## tetragonal Fe7InN2 (P4/mmm)
WC results
magnetic moment: 1.3 μB per atom

## trigonal Sc3As2S (P-3m1)
HSE06 hybrid DFT results
density of states within about 0.2 eV of the Fermi level: 0.238 states/eV per atom

## tetragonal Ba2La2O5 (P4/mmm)
DFT (PBEsol) results
calculated band gap: 1.8 eV

## Mg2Pb3S4Se (Imm2)
HSE06 hybrid DFT results
calculated band gap: 1.4 eV

## tetragonal YbTaO4 (I41/amd)
r2SCAN meta-GGA results
volume: 14 Å³ per atom
observed: YbTaO4 (P2/c): volume = 11.96 Å³/atom (diffraction)

## Na3Ba3Sb2Bi (P-62m), at 3 GPa
GLLB-SC results
electron effective mass: 0.29 electron masses

## monoclinic CaPdSe2O6 (C2/c)
DFT (PBEsol) results
hole mass (harmonic mean over directions): 1.612 m_e

## monoclinic Mn2Cl2BrI (Cm), moments aligned ↑↑↓
optB86b-vdW+U results
magnetic moment: 0.6 μB per atom